Simulation summary

[GGA-PBEsol] C2GeSiSn4 (space group No. 6), +3% uniaxial strain along [100]: density of states N(E) averaged over approximately E_F ± 0.2 eV = 0.256 states/eV per atom, strain-induced change in total energy = 7.149 meV per atom, uniaxial stress (+ tensile, − compressive) = 3.435 GPa
[r²SCAN] MgSe4TeZn4 (space group No. 44): unit-cell parameter a = 4.112 Å, lattice constant b = 4.113 Å, cell length c = 29.01 Å, density = 4.936 g/cm3, mean nearest-neighbour distance = 2.496 Å, minimum first-shell distance around Zn = 2.471 Å
[r²SCAN] Cu4La3Pd4 (space group No. 71): density = 8.495 g/cm3, mean nearest-neighbour distance = 2.696 Å, unit-cell parameter a = 4.248 Å, lattice constant b = 7.044 Å, cell length c = 14.33 Å, average Cu-site bond length (10 nearest neighbors) = 2.881 Å
[GGA-PBEsol] Co2Si3W (space group No. 115) (remark: doubtful: the gap is so narrow that the bands may be crossed or inverted): theoretical electronic band gap = 0.09 eV
[rVV10] PtS2Se2Ti (space group No. 164), -2.25% biaxial strain in the (11-20) plane, other dimensions held: theoretical electronic band gap = 0.00 eV
[GGA-PBEsol] Mg6S5Te (space group No. 5): V/N = 24.1 Å^3/atom
[rVV10] H6O2SSi2 (space group No. 63) (remark: doubtful: two programs disagree under rVV10): conduction-band effective mass = 0.92 m0
[HSE06+D3] AsS2 (space group C2/m), +2% uniaxial strain along [010]: conduction-band effective mass = 0.55 m0
[r²SCAN] CaMn2Sb2 (space group No. 164) (remark: not the ground state; doubtful: it relaxed to a cell whose proportions differ from the given one's by over 8%): theoretical electronic band gap = 0.00 eV
[HSE] Mn3Si (space group No. 223): density of states N(E) averaged over approximately E_F ± 0.2 eV = 0.398 states/eV per atom, degree of spin polarisation around E_F = -27.76 %, largest single-site spin moment (m_max) = 4.047 μ_B [experimental value: Mn3Si (DO3, Fm-3m): ordered moment 0.19 μB (for Mn, A,C site)]
[LDA] BrClFH3Pb (space group No. 62), at 4 GPa: conduction-band effective mass = 0.77 m0
[RPA@PBEsol] FeS4V2 (space group No. 12) (remark: doubtful: it includes the strain energy of another functional's geometry): formation energy = -0.96 eV per atom
[HSE] Br3I3K2S (space group No. 42), +0.8% biaxial strain in the (001) plane: theoretical electronic band gap = 1.52 eV
[rVV10] C28H12F4N4O2S2 (space group No. 2), at 2 GPa: V/N = 10.0 Å^3/atom [experimental value: C28H12F4N4O2S2 (P-1) at ambient pressure: volume 11.58 Å³/atom (298 K, diffraction)]
[r²SCAN] TiSTe (space group P2/m): density of states N(E) averaged over approximately E_F ± 0.2 eV = 0.277 states/eV per atom
[vdW-DF2] RuF2I2 (space group Cmmm): net magnetization = 0.00 μ_B/atom
[PET-OMat-S (machine-learned potential)] CoNi6Pd (space group No. 187): lowest ω_opt(Γ) (< 0 if imaginary) = 118.3 cm-1
[GGA-PBEsol] Cd2H6Sr (space group No. 12): theoretical electronic band gap = 1.11 eV
[r²SCAN] GeSc4Se2Sn (space group No. 10): V/N = 22.1 Å^3/atom
[evGW@r2SCAN] wolframite InNbO4: theoretical electronic band gap = 5.38 eV
[HSE] ZrGaAl2 (space group P4/mmm): elastic-constant Debye temperature T_D = 429.8 K
[GGA-PBEsol] Ca2Ga3Pd (space group No. 69): formation energy = -0.60 eV per atom
[r²SCAN] FeInSi2 (space group Cmcm): density of states N(E) averaged over approximately E_F ± 0.2 eV = 0.395 states/eV per atom
[PBEsol+D3(BJ)] Hg2Sb2Zn (space group No. 156), +1% biaxial strain in the (0001) plane: density of states N(E) averaged over approximately E_F ± 0.2 eV = 0.425 states/eV per atom
[GGA-PBEsol] CaCd2P2 (space group No. 164): V/N = 21.7 Å^3/atom [experimental value: volume 22.28 Å³/atom (diffraction)]
[r²SCAN] Sn4SSe3 (space group C2/m), -2.4% uniaxial strain along [001]: strain-induced change in total energy = 2.982 meV per atom, uniaxial stress (+ tensile, − compressive) = -1.375 GPa
[HSE] SnIr3O8 (space group Immm): theoretical electronic band gap = 0.00 eV
[r²SCAN] Mo4ZrN4 (space group I4/m): V/N = 11.1 Å^3/atom
[rev-vdW-DF2] IrSn2 (space group Fm-3m) (remark: doubtful: it includes the strain energy of another functional's geometry): formation energy = -0.03 eV per atom
[PET-OMat-S (machine-learned potential)] LiMgLa2Ru2Si4 (space group C222): lowest ω_opt(Γ) (< 0 if imaginary) = 84.14 cm-1
[PET-OMat-S (machine-learned potential)] Ti3Co4Cu (space group R-3m): bulk modulus K = 170 GPa
[r²SCAN] FeGe3Mn2 (space group No. 65): ν (Hill average) = 0.223, polycrystalline P-wave velocity = 5.716 km s⁻¹, transverse acoustic velocity v_T in polycrystalline form = 3.414 km s⁻¹, elastic-constant Debye temperature T_D = 457.7 K